Simulation summary

WS2 [No. 194] by HSE06+D3 => average volume per atom 16.8 Å³/atom; vs expt.: volume 17.68 Å³/atom (diffraction)